Q: What does PET-MAD-S 1.6 (machine-learned potential) give for ordered KTa0.75Nb0.25S3 (R3m, No. 160)?
A: The average volume per atom is 23.3 A^3/atom.

Q: What does PBEsol give for BiCoTi (F-43m, No. 216)?
A: The average volume per atom is 17.5 A^3/atom.

Task: estimate the PBE result for β-trigermanium tetranitride (P6_3/m, No. 176).
Answer: average volume per atom 12.9 A^3/atom

Experimentally, Ga2Se3 (Cc) has a volume of 24.56 Å³/atom (diffraction).
Q: What does PET-MAD-S 1.6+D3(BJ) (machine-learned potential) give for β-gallium sesquiselenide (Cc, No. 9)?
A: The average volume per atom is 24.6 A^3/atom.

Task: estimate the SevenNet-0 (machine-learned potential) result for Al3As2Ga5N3Sb3 (P3m1, No. 156).
Answer: average volume per atom 20.6 A^3/atom

Q: What does MACE-MPA-0 (machine-learned potential) give for ordered Ba1.5Ca0.5ZnN2 (Amm2, No. 38)?
A: The average volume per atom is 21.6 A^3/atom.

Task: estimate the LDA result for L10 AgPd (P4/mmm).
Answer: average volume per atom 15.1 A^3/atom

As measured, YAlO3 (P63/mmc) has a volume of 12.34 Å³/atom (diffraction).
Q: What does SevenNet-0 (machine-learned potential) give for cubic perovskite yttrium monoaluminate?
A: The average volume per atom is 10.3 A^3/atom.

Task: estimate the PBE result for Y4HfZr3O14 (R-3m).
Answer: average volume per atom 13.3 A^3/atom

Experimentally, TaN (P63/mmc) has a volume of 9.89 Å³/atom (diffraction).
Q: What does PBEsol give for tantalum(III) nitride (TaN) (P6_3/mmc, No. 194)?
A: The average volume per atom is 10.6 A^3/atom.

Q: What does SevenNet-0 (machine-learned potential) give for OSZn2 (P-4m2, No. 115)?
A: The average volume per atom is 15.9 A^3/atom.

Q: What does SCAN give for N2NaNb (R-3m, No. 166)?
A: The average volume per atom is 11.8 A^3/atom.

Q: What does revPBE give for AsP2Sb3Sr3Zn6 (P31m, No. 157)?
A: The average volume per atom is 25.7 A^3/atom.

Experiment gives La (Fm-3m) a volume of 37.03 Å³/atom (diffraction).
Q: What does MACE-MPA-0 (machine-learned potential) give for hexagonal close-packed lanthanum metal?
A: The average volume per atom is 37.4 A^3/atom.

Task: estimate the PET-MAD-S 1.6 (machine-learned potential) result for Cu4Sc3Y (Im-3m, No. 229).
Answer: average volume per atom 18.0 A^3/atom

Task: estimate the vdW-DF-cx result for ScAl4InN6 (Cm).
Answer: average volume per atom 9.8 A^3/atom